Calculated properties

We ran r²SCAN on a dilute Cu dopant in orthorhombic Hf3ZrC4 in Cmmm and found that its Cu solution energy E_sol is 2.49 eV, its Cu dissolution enthalpy under solute-saturated conditions is 2.52 eV, its V(cell with one Cu solute) − V(pristine cell) is 10.0 Å^3 and its excess of the dissolution enthalpy at saturation over its element-referenced value is 0.03 eV. When monoclinic BiZr8Te15 in C2/m is calculated with r²SCAN, the calculated density is 6.19 g/cm³, the formation energy ΔEcp relative to the most competing phases is 74 meV/atom, the energy of cohesion is 4.36 eV atom⁻¹ and the electronic DOS g(EF) is 0.57 per eV per atom. We ran r²SCAN+rVV10 on a (114) slab of tetragonal Cd2GeSiAs4 in I-4 and found that its specific surface energy is 0.83 J/m². We ran r²SCAN on hexagonal WCo5 in P63/mmc and found that its bulk elastic modulus is 258 GPa. When Fe3Co5NiGaSi2 in Pmn21 is calculated with r²SCAN, the bulk elastic modulus is 205 GPa. When scheelite-type AgReO4 is calculated with r²SCAN+rVV10, the ΔEf is -1.43 eV atom⁻¹. When it is measured, the formation enthalpy is -176 kcal/mol (298 K). When rhombohedral Ti2MoTe2S4 in R-3m is calculated with r²SCAN+rVV10, the volume is 21.3 Å³/atom. We ran r²SCAN+rVV10 on a (0001) slab of trigonal Hf2CO2 in P-3m1 and found that its ionization potential is 5.28 eV. We ran r²SCAN+rVV10 on monoclinic Li3Al3SiTe4Se4 in P2 and found that its magnetic moment per atom is 0.00 μB per atom. When trigonal KY2Zr3N6 in P-3m1 is calculated with r²SCAN+rVV10, the shear elastic modulus is 102 GPa and the modulus of elasticity is 253 GPa. We ran a calculation of Ce³⁺'s light (r²SCAN+U ΔSCF and a learned potential's force constants) on rhombohedral Ca3(BO3)2 in R-3c and found that its linewidth of each of the two Ce(III) emission sub-bands at 300 K is 239 meV. When Pt3Tl2 in P63/mmc is calculated with r²SCAN, the calculated density is 13.76 g/cm³, the formation energy ΔEcp relative to the most competing phases is 189 meV/atom, the energy of cohesion is 4.21 eV atom⁻¹ and the electronic DOS g(EF) is 0.62 per eV per atom. We ran r²SCANh on rhombohedral CaSn2Ru(SO4)6 in R3 and found that its magnetic moment per atom is 0.00 μB per atom. We ran r²SCAN on rhombohedral Ti6In2Al2N3 in R-3m and found that its volume is 14.3 Å³/atom. We ran r²SCAN on the (212) surface of IrPt3Si2 in Pmmm and found that its workfunction is 5.15 eV. We ran r²SCAN on a neutral Al vacancy in LiNiAlBr6 in P-1 (Al-rich) and found that its ΔEf is 6.25 eV. We ran r²SCAN+U ΔSCF, scaled to measurement on tetragonal RbNa2Ba2H5Br2 in I4/mmm and found that its est. first 4f-to-5d transition energy of Ce(III) in absorption is 3.24 eV. We ran r²SCAN with the RPA's correction on ScPt5Si in P4/mmm and found that its average vacancy-set energy with RPA correction is 1.94 eV. When a (11-20) slab of trigonal CuBe3AlO5 in P3m1 is calculated with r²SCAN, the ionization potential is 4.64 eV. When orthorhombic LiZnAsO4 in Pnma is calculated with HSE06, the calculated VBM–CBM gap is 4.81 eV. We ran r²SCAN+rVV10 on Sc3Pb2N2 in P-3m1 and found that its ΔEf is -1.36 eV atom⁻¹. When monoclinic Hf2ZrO6 in P21/c is calculated with HSE06, the εs is 17.6. We ran r²SCAN on cubic YNi4Zn in F-43m and found that its calculated density is 8.05 g/cm³, its formation energy ΔEcp relative to the most competing phases is 16 meV/atom, its energy of cohesion is 4.37 eV atom⁻¹ and its electronic DOS g(EF) is 0.62 per eV per atom. When antimony replacing tellurium in cubic Cd3BeTe4 in P-43m is calculated with r²SCAN+rVV10, against HSE06's band edges, the ionization energy of the deepest defect level, measured from the nearer band edge is 0.63 eV, the acceptor ionization energy ΔEA from the valence band edge is 0.63 eV, the classical capture barrier is 1.81 eV and the acceptor-related photoluminescence band maximum ħω_max is 1.25 eV.